DFT results

When monoclinic MoCrSi2 (space group P21) (-2.4% (001) biaxial strain, out-of-plane dimension fixed) is calculated with GGA-PBE, the calculated band gap is 0.00 eV. We ran PET-MAD-S 1.6 (machine-learned potential) on trigonal Ca2AsCl (space group P3m1) (remark: without LO-TO splitting) and found that its highest phonon wavenumber at q = 0 (without LO–TO splitting) is 244 1/cm. We ran PET-OMat-S (machine-learned potential) on monoclinic Hf2ZrMoC4 (space group C2/m) and found that its volume per atom is 12.0 Å³/atom. We ran GGA-PBEsol on monoclinic PdNiGe2 (space group P21/m) and found that its electronic DOS in a window of about ±0.2 eV centered on the Fermi energy is 0.330 states/eV per atom. We ran revPBE on an ultrathin sheet of ordered GeS0.5Se0.5 (+4.8% in-plane biaxial strain) (remark: doubtful: it relaxed to a cell whose proportions differ from the given one's by over 8%) and found that its E_strain is 17.79 meV per atom and its mean in-plane stress (σ_xx + σ_yy)/2 (negative in compression) is 1.218 N/m. When rock-salt NaBr (space group Fm-3m) (external pressure of 8 GPa) is calculated with GGA-PBEsol, the average electronic part of the relative permittivity is 3.211, the long-wavelength index of refraction (isotropic average) is 1.792 and the n_e − n_o is 0.000. As measured, NaBr (Fm-3m) at ambient pressure has a refractive index of 1.6412 (at 589.3 nm). As measured, NaBr (NaCl type, Fm-3m) at ambient pressure has an electronic permittivity of 2.62. We ran GGA-PBE on an ultrathin sheet of NbSe2 (remark: without LO-TO splitting) and found that its highest phonon wavenumber at q = 0 (without LO–TO splitting) is 285 1/cm. We ran GGA-PBE on tetragonal Fe3Pt2Pd3 (space group P-4m2) (in the unit cell of Fe3Pt2Ni3) and found that its electronic DOS in a window of about ±0.2 eV centered on the Fermi energy is 0.867 states/eV per atom, its electron spin polarization in an energy window around E_F is -39.82 % and its maximum atom-resolved spin moment is 2.841 μB. We ran GGA-PBE on hexagonal ordered K0.5Li0.5Te (space group P63/mmc) (external pressure of 1.5 GPa) (remark: without LO-TO splitting) and found that its highest phonon wavenumber at q = 0 (without LO–TO splitting) is 200 1/cm. We ran LDA on cubic BaTiO3 (space group Pm-3m) (in the unit cell of PbTiO3) and found that its ν_H is 0.250, its polycrystalline longitudinal elastic wave velocity v_l is 8.057 km s⁻¹, its aggregate shear-wave velocity V_S is 4.651 km s⁻¹ and its θ_D from elastic constants is 676.2 K. In experiments on unstrained BaTiO3 (P4mm), the longitudinal speed of sound is 5.5 km/s (sample density 5.6 g/cm3) and the transverse speed of sound is 3160 m/s (298 K, poled ceramic, constant D). In experiments on unstrained BaTiO3 (tetragonal, P4mm), the Poisson's ratio is 0.332 (polycrystal, 293 K). When tetragonal Co2Pd (space group I4/mmm) is calculated with LDA, the volume per atom is 11.6 Å³/atom. When cubic KSn2 (space group Fd-3m) is calculated with PBE+D3(BJ) (remark: doubtful), the electronic DOS in a window of about ±0.2 eV centered on the Fermi energy is 0.916 states/eV per atom. When β-quartz GeO2 (space group P6222) is calculated with rev-vdW-DF2 (remark: doubtful), the hole effective mass (harmonic mean over directions) is 3.460 m0. When monoclinic Pb2MnNbO6 (space group P21/m) is calculated with r²SCAN, the maximum atom-resolved spin moment is 3.760 μB. When hexagonal ReO3 (space group P6322) (+1.5% isotropic strain within the (0001) plane) is calculated with RPBE, the volume per atom is 12.3 Å³/atom. Experiment gives unstrained ReO3 (Pm-3m) a volume of 13.02 Å³/atom (diffraction). We ran GGA-PBEsol on hexagonal TaN (space group P63/mmc) and found that its electronic DOS in a window of about ±0.2 eV centered on the Fermi energy is 0.253 states/eV per atom and its average v_F is 4.896 10⁵ m/s. When tetragonal W2MoC3Si3 (space group I4mm) is calculated with MS2, the electronic DOS in a window of about ±0.2 eV centered on the Fermi energy is 0.379 states/eV per atom. When rhombohedral LiScF4 (space group R-3m) is calculated with LDA, the hole effective mass (harmonic mean over directions) is 2.305 m0. We ran PET-MAD-S 1.6 (machine-learned potential) on Hf5Nb3 (space group Pm) and found that its volume per atom is 20.7 Å³/atom. When WMoN2 (space group P3m1) (at 4 GPa) is calculated with GGA-PBEsol, the unit-cell parameter a is 2.823 angstrom, the cell length c is 11.38 angstrom, the ρ_calc is 13.02 g/cm3, the mean nearest-neighbor separation is 2.139 angstrom, the d_min(W–first shell) is 2.114 angstrom and the longest center-to-vertex distance in the W coordination polyhedron is 2.220 angstrom. We ran AM05 on trigonal ScAl2N3 (space group P3m1) (+2% (0001) biaxial strain, out-of-plane dimension fixed) and found that its calculated band gap is 2.85 eV. When rock-salt GaN is calculated with LDA, the compression modulus is 255 GPa. In the lab, it shows a bulk modulus of 208 GPa (rock salt, high-pressure phase, bulk sample, high-pressure X-ray diffraction). When tetragonal ordered CdSe0.2Te0.8 (space group I4/mmm) (external pressure of 3 GPa) is calculated with r²SCAN, the unit-cell parameter a is 4.179 angstrom, the cell length c is 29.71 angstrom, the ρ_calc is 7.372 g/cm3, the mean nearest-neighbor separation is 2.893 angstrom, the d_min(Se–first shell) is 2.789 angstrom and the longest center-to-vertex distance in the Se coordination polyhedron is 2.955 angstrom. We ran PET-OMat-S (machine-learned potential) on monoclinic ordered NiGe0.5Si0.5 (space group P21/m) and found that its ΔH_f is -0.38 eV per atom.